Simulation summary

Crystal & Space group & Functional & Volume [Å³ per atom] & measured \\
\hline
β-La$_2$WO$_6$ & P2$_1$2$_1$2$_1$, #19 & DFT-r2SCAN & 13.9 & La2WO6 (Pmn21): volume = 15.04 Å³/atom (298 K, diffraction) \\
Au6In2Sb & P-3m1 & DFT-r2SCAN & 20.9 & - \\
NaSrYH$_6$ & P3, #143 & DFT-r2SCAN & 12.5 & - \\
Rb$_2$PtI$_4$ & I4/mmm, #139 & r2SCAN+rVV10 & 43.9 & - \\
NaMoO$_3$(IO$_3$) & P2$_1$, #4 & DFT-r2SCAN & 14.9 & - \\
MnCu14Zn & Amm2 & DFT-r2SCAN & 11.8 & - \\
Sr$_3$Pt$_2$Al$_2$ & Pbcm, #57 & DFT-r2SCAN & 25.9 & - \\
Mg3Rh4In & R-3m & DFT-r2SCAN & 15.2 & - \\